DFT results

Task: estimate the DFT (PBEsol) result for Ru$_{Co}$ (next to 8 Si) in MoCo$_{3}$Si$_{5}$ (space group I$\bar{4}$m2) (substitution level 1/12).
Answer: electronic density of states near the Fermi level (within about 0.4 eV) 0.316 states/eV per atom

Q: What does HSE06 hybrid DFT give for a (100)-oriented surface of YSc$_{2}$ZrSb$_{2}$ (space group I4mm) (6.2 Å thick layer)?
A: The calculated bandgap is 0.0 eV.

Task: estimate the HSE06 hybrid DFT result for a (101)-oriented surface of Hf$_{5}$SnSb$_{2}$ (space group I4/mcm) (12.5 Å thick layer).
Answer: E$_{vac}$ − E$_{F}$ 3.9 eV

Q: What does DFT (PBEsol) give for a (0001) film of Ni2Sn3 (about 11 Å thick)?
A: The E$_{vac}$ − E$_{F}$ is 4.1 eV.

Q: What does TM give for an atomically thin sheet of ZrSeTe (space group C2/m) (2 ML)?
A: The electronic density of states near the Fermi level (within about 0.2 eV) is 0.120 states/eV per atom.

Task: estimate the PBEsol0 result for triclinic CaGe$_{2}$O$_{5}$.
Answer: calculated widest band gap in the vicinity of the Fermi level 5.555 eV and calculated ε(lowest unoccupied) − ε(highest occupied) 5.555 eV

Q: What does r2SCAN+D3(BJ)-ATM give for neutral V$_{Se}$ (site 1 of 3) in HfZrSe$_{3}$Te (space group P$\bar{3}$m1) (supercell size: 36 atoms)?
A: The electronic density of states near the Fermi level (within about 0.4 eV) is 0.339 states/eV per atom.

Task: estimate the HSE12 result for a (11$\bar{2}$0)-oriented surface of VTa$_{2}$NbC$_{4}$ (space group R$\bar{3}$m) (7.7 Å thick layer).
Answer: E$_{vac}$ − E$_{F}$ 3.9 eV

Task: estimate the DFT (PBEsol) result for Co$_{3}$Cu$_{4}$ (space group I4mm).
Answer: lowest zone-centre optic mode frequency (negative when imaginary) 86.26 cm-1

Q: What does r2SCAN meta-GGA give for neutral V$_{O}$ in Zr$_{5}$N$_{5}$O$_{2}$ (space group C2/m) (supercell size: 36 atoms)?
A: The average outward breathing displacement of the defect's nearest neighbours is 0.006 Å and the max. displacement of host atoms is 0.130 Å.

Task: estimate the r2SCAN meta-GGA result for Li$_{Mg}$ (12-fold site) in Mg$_{2}$Rh (space group P$\bar{6}$2m) (substitution level 1/18).
Answer: a 7.439 Å, c-axis length 3.118 Å, doped-site bond distance d$_{avg}$, averaged over the 12 nearest neighbours 2.859 Å and change in average atomic volume -1.075 %

Q: What does r2SCAN+D3(BJ) give for TaTe$_{3}$ (space group P2$_{1}$/m)?
A: The cell volume per atom is 27 Å^3/atom.

Task: estimate the r2SCAN+rVV10 result for Ga substituting for Al in Zr2ZnAl (space group I4/mmm) (1 in 8).
Answer: substitution energy -0.3 eV

Task: estimate the optB88-vdW result for the (001) surface of Ag2ClF2 (space group Fddd) (4.7 Å film).
Answer: electronic density of states near the Fermi level (within about 0.2 eV) 0.522 states/eV per atom

Q: What does HSE06 hybrid DFT give for a (110)-oriented surface of ZrCd (space group P4/nmm) (4.3 Å thick layer)?
A: The calculated bandgap is 0.0 eV.

Task: estimate the r2SCAN+rVV10 result for a (11$\bar{2}$0)-oriented surface of KNaTeBr$_{6}$ (space group P312) (14.7 Å thick layer).
Answer: surface energy σ 0.3 J m⁻²

Q: What does r2SCAN+rVV10 give for a neutral In vacancy (9-fold site) in Ni3AuIn2 (space group P-6m2) (36-atom cell)?
A: The electronic density of states near the Fermi level (within about 0.4 eV) is 0.823 states/eV per atom.

Q: What does r2SCAN-L give for CaMg$_{6}$Y$_{2}$ (space group P6/mmm)?
A: The electronic density of states near the Fermi level (within about 0.2 eV) is 0.909 states/eV per atom.

Q: What does HISS give for La$_{2}$Ni$_{2}$Ag (space group P4/mbm)?
A: The electronic density of states near the Fermi level (within about 0.2 eV) is 0.525 states/eV per atom.

Task: estimate the optPBE-vdW result for a (001)-oriented surface of TaW$_{2}$ (space group C2/m) (12.1 Å thick layer) (remark: doubtful: it includes the strain energy of another functional's geometry).
Answer: surface energy σ 3.4 J m⁻²

Q: What does AM05 give for Pb$_{13}$SbSn$_{2}$S$_{16}$ (space group P1) (remark: doubtful)?
A: The highest spin moment of any atom is 0.022 Bohr magnetons.

When ZnSe (F-43m) is measured, the ionisation energy is 6.82 eV ((110) face).
Q: What does HSEsol give for a (110)-oriented surface of ZnSe (space group P4$_{2}$/mnm) (12.1 Å thick layer) (remark: doubtful: the cell's symmetry or starting geometry may have kept it from a lower structure)?
A: The ionization energy is 5.1 eV.

Task: estimate the HSE06 hybrid DFT result for a (110)-oriented surface of PdIrTe$_{3}$ (space group Cmc2$_{1}$) (8.0 Å thick layer).
Answer: E$_{vac}$ − E$_{F}$ 5.1 eV

Task: estimate the HSE06 hybrid DFT result for a (110)-oriented surface of Ca$_{3}$MgIn$_{4}$ (space group P4/mmm) (10.5 Å thick layer) (remark: doubtful: the cells may differ in a second way, such as a distortion that only some of them made, so their differences needn't come from the stated change).
Answer: electronic density of states near the Fermi level (within about 0.2 eV) 0.403 states/eV per atom

Q: What does r2SCAN+SOC give for a neutral Te vacancy (site 3 of 3) in Hf5Se7Te3 (space group P3m1) (45-atom cell)?
A: The electronic density of states near the Fermi level (within about 0.4 eV) is 0.292 states/eV per atom.

Task: estimate the AM05 result for Ag$_{2}$In$_{2}$GaSn$_{3}$ (space group C222) (remark: doubtful: it includes the strain energy of another functional's geometry).
Answer: energy of mixing ΔE$_{mix}$ (reference states: Ag$_{2}$In$_{3}$Sn$_{3}$ and Ag$_{2}$Ga$_{3}$Sn$_{3}$, both in space group C222) 8.362 meV/atom

Q: What does HSE06 hybrid DFT give for Rh$_{2}$WO$_{6}$ (space group P4$_{2}$/mnm)?
A: The electronic density of states near the Fermi level (within about 0.4 eV) is 0.004 states/eV per atom.

Q: What does r2SCAN meta-GGA give for Hf substituting for Zr in a sheet of ZrSe2I2 (16.7% Hf)?
A: The ionization energy is 6.1 eV.

Q: What does DFT (PBEsol) give for Ra2ZrO4 (space group I4/mmm)?
A: The lowest zone-centre optic mode frequency (negative when imaginary) is 66.53 cm-1.

Task: estimate the vdW-DF-C09 result for a (10$\bar{1}$0)-oriented surface of MnPdS$_{2}$ (space group R$\bar{3}$m) (3.6 Å thick layer).
Answer: calculated bandgap 0.0 eV

Task: estimate the DFT (PBEsol) result for Pt$_{5}$Al (space group Cmmm).
Answer: cell volume per atom 15 Å^3/atom

Task: estimate the HSE06 hybrid DFT result for vanadium incorporated on the Ti sublattice (site 1 of 2) in Ti$_{3}$Sn (space group I4/mmm) (substitution level 1/27) (remark: doubtful: the cells may be in different spin or electronic states, so their differences needn't come from the stated change).
Answer: substitution energy -2.0 eV